Simulation summary

Formula  Space group  System  Method  Remark  Result  measured
C2InScZn  P-4m2, tetragonal  -  DFT (PBE)  -  min. optical phonon freq. at Γ (imag. as negative) 42.47 cm-1  -
Na2TaNbO6  C2  -  DFT (r2SCAN)  -  calculated minimum direct energy gap 4.440 eV  -
Al2BiLaO6  P42/mcm, tetragonal  -  RPBE  doubtful: it includes the strain energy of another functional's geometry  total energy with respect to the I-42m-ordered phase 2.425 meV/atom  -
Se4SnTi  -  freestanding sheet  DFT (LDA)  -  min. optical phonon freq. at Γ (imag. as negative) 14.68 cm-1  -
TiAl  P-6m2  +2% biaxial strain in the (0001) plane  DFT (PBEsol)  -  min. optical phonon freq. at Γ (imag. as negative) 186.5 cm-1  -
GeN8Si5  I-4, tetragonal  (100) in-plane biaxial strain of +4.5%  DFT (r2SCAN)  -  effective mass of electrons 0.56 m_0  -
AlAs4B3  P-43m, cubic  -  PET-OMat-S (machine-learned potential)  -  cell volume per atom 16.4 Å³ per atom  -
Zn2STe  P3m1  -0.75% uniaxial strain along [1-100]  DFT (PBEsol)  -  lattice parameter a 4.021 angstrom; c 19.89 angstrom; calculated density 5.169 g/cc; average nearest-neighbor distance 2.408 angstrom; smallest first-neighbour distance of sulfur 2.302 angstrom; maximum distance from S to its first-shell neighbors 2.420 angstrom  -
β-quartz O2Si  -  -0.75% [1-100] uniaxial strain  non-SCC DFTB (tight binding)  -  cell volume per atom 13.0 Å³ per atom  unstrained O2Si (P6222): volume = 13.23 Å³/atom (diffraction)
As2B3GaN2  Pmm2, orthorhombic  -  r²SCAN+rVV10  -  calculated minimum direct energy gap 1.191 eV  -
HfO8Ti2Zr  Pmmm, orthorhombic  (001) in-plane biaxial strain of +1%  PET-OMat-S (machine-learned potential)  -  cell volume per atom 12.0 Å³ per atom  -
Bi2CaMn  P4/nmm, tetragonal  (100) in-plane biaxial strain of +1.2%  DFT (PBEsol)  -  cell volume per atom 26.4 Å³ per atom  unstrained Bi2CaMn (P4/nmm): volume = 28.05 Å³/atom (diffraction)